DFT results

1. YVO3 [Pnma]: HSE12s largest on-site spin moment 1.659 μB; vs experiment: ordered moment 1.6 μB (distorted perovskite, below 71 K, for V, neutron scattering)
2. Y$_4$Co$_2$NiGa [Pmm2]: AM05 (remark: doubtful: it includes the strain energy of another functional's geometry) ΔH$_f$ -0.32 eV per atom
3. Cs2UO2Cl4 [C2/m], neutral U vacancy, 36-atom cell: HSE calculated largest E$_g$ near the Fermi energy 1.855 eV, calculated energy separation between the highest filled and lowest empty states 1.129 eV
4. TaNbRu$_3$ [Cmcm]: MACE-MPA-0 (machine-learned potential) mean atomic volume 15.9 Å^3/atom
5. YAlC [Cmcm], Zn substitutional on Al (Zn$_{Al}$), 1/12 substitution: SevenNet-0 (machine-learned potential) substitution energy E$_{sub}$ 0.83 eV
6. HfNbNi$_2$Si$_4$ [P4mm]: r²SCAN N(E) within ~0.4 eV of E$_F$ 0.435 states/eV per atom, degree of spin polarisation around E$_F$ -11.80 %
7. In8As7Sb [I-42m], neutral Sb-on-As antisite (site 2 of 3), 32-atom cell, from the pure elements: r2SCAN+D3(BJ) E$_{form}$ 0.47 eV
8. Co$_2$Ag$_2$Cu$_3$ [Cm], Pd substitutional on Ag (Pd$_{Ag}$) (next to 4 Ag, 5 Co and 3 Cu), 1/10 substitution: HSE (remark: doubtful: the cells may be in different spin or electronic states, so their differences needn't come from the stated change) degree of spin polarisation around E$_F$ -22.42 %, net spin magnetization integrated over the cell 19.94 μB, largest on-site spin moment 2.265 μB